1. chalcopyrite MgSnAs2 (I-42d), (110) surface, 4.3 Å film: HSE06@PBE E_vac − E_CBM 4.0 eV
2. Li₂ScInO₄ (I4̄m2), (100) surface plane, 6.4 Å thin film: DFT (PBEsol) E_vac − E_CBM 2.7 eV
3. MoSSe (P63mc), sheet, 2 layers: DFT-LDA (remark: doubtful) E_vac − E_CBM 3.9 eV
4. wurtzite GaP (P6₃mc), (112̄0) surface plane, 7.7 Å thin film: DFT (PBEsol) E_vac − E_CBM 3.9 eV; vs experiment: GaP (F-43m): electron affinity = 3.8 eV
5. rock-salt SrTe, (110) surface plane, 9.4 Å thin film: DFT (PBE) E_vac − E_CBM 2.5 eV; vs experiment: SrTe (Fm-3m): electron affinity = 2.4 eV (temperature dependence of conductivity and thermionic emission)
6. LaSO (Cmce), (110) surface plane, 5.4 Å thin film: PBE0@PBE E_vac − E_CBM 1.0 eV
7. 2H-WSSe (P6₃mc), atomically thin sheet, 3-layer: DFT-LDA (remark: doubtful) E_vac − E_CBM 3.6 eV
8. In₂Si₂O₇ (C2/m), (110) surface plane, 5.2 Å thin film: HSE06@PBE E_vac − E_CBM 4.9 eV
9. 2H-WS₂ (P6₃/mmc), atomically thin sheet, 3-layer: HSE06@PBE E_vac − E_CBM 3.6 eV; vs experiment: WS2 (R3m): electron affinity = 3.62 eV (film, 1 layer, inverse photoemission with UPS)
10. C, O_C in a sheet, 1 in every 32 substituted: DFT (PBE) E_vac − E_CBM 3.5 eV
11. HfTiS₄, neutral Hf_Ti in a sheet, supercell of 36 atoms: optB86b-vdW E_vac − E_CBM 5.7 eV
12. HfSSe (Cm), atomically thin sheet, 2-layer: PBE+D3(BJ) E_vac − E_CBM 5.1 eV
13. ZnTe, (110) surface plane, 10.7 Å thin film: LDA+U E_vac − E_CBM 3.7 eV; vs experiment: ZnTe (F-43m): electron affinity = 3.5 eV (approximate value)
14. LaLuO3 (P3m1), (11-20) surface, 3.7 Å film: DFT (PBEsol) E_vac − E_CBM 1.6 eV
15. InAl₂Sb₃ (Imm2), (100) surface plane, 4.4 Å thin film: DFT (PBEsol) E_vac − E_CBM 3.7 eV
16. 4H-SiC, (101̄0) surface plane, 5.3 Å slab, dangling bonds saturated with H: rev-vdW-DF2 E_vac − E_CBM 2.1 eV
17. gamma-TeO₂, (001) surface plane, 17.6 Å thin film: r2SCAN+D3(BJ) E_vac − E_CBM 3.9 eV
18. GaAlSb2 (P3m1), (11-20) surface, 6.6 Å film: r2SCAN+rVV10 E_vac − E_CBM 4.6 eV
19. Cs₂NaBr₃ (P3̄m1), (112̄0) surface plane, 4.7 Å thin film: HSE06@PBE E_vac − E_CBM 1.3 eV
20. BiSbSTe₂, atomically thin sheet: PW91 (remark: doubtful) E_vac − E_CBM 5.0 eV
21. Hg₂SeTe (P3m1), (112̄0) surface plane, 8.8 Å thin film: r2SCAN meta-GGA E_vac − E_CBM 4.3 eV
22. MgO, (001) surface plane, 4.3 Å thin film: HSE06@PBE E_vac − E_CBM 1.7 eV; vs experiment: MgO (Fm-3m): electron affinity = 1 eV
23. InGaNAs (R3m), (112̄0) surface plane, 7.4 Å thin film: DFT (PBE) E_vac − E_CBM 4.4 eV
24. In₃AlP₄ (P3m1), (112̄0) surface plane, 10.2 Å thin film: RPBE E_vac − E_CBM 3.5 eV
25. ScInN₂ (P3m1), (112̄0) surface plane, 8.9 Å thin film: B3LYP+D3(BJ)-ATM E_vac − E_CBM 2.8 eV
26. Sn₂SiGeSe₄S₄, atomically thin sheet: PBEsol+D3(BJ) E_vac − E_CBM 5.6 eV
27. KCuS₂ (Cmcm), (100) surface plane, 10.8 Å thin film: DFT (PBEsol) E_vac − E_CBM 4.3 eV
28. InGaAsSb (P3m1), (112̄0) surface plane, 6.6 Å thin film: DFT (PBEsol) E_vac − E_CBM 4.2 eV
29. BaCO₃ (Pnma), (001) surface plane, 17.8 Å thin film: PBE+D3 E_vac − E_CBM 0.4 eV
30. Hg₃AsSe₄I (P6₃mc), atomically thin sheet, 2-layer: revPBE+D3 (remark: doubtful) E_vac − E_CBM 3.7 eV
31. CdHgSSe (P3m1), (112̄0) surface plane, 4.3 Å thin film: HSEsol E_vac − E_CBM 3.8 eV
32. Tl₃AsSe₂S (Cm), (010) surface plane, 9.6 Å thin film: HSE06@PBE E_vac − E_CBM 3.2 eV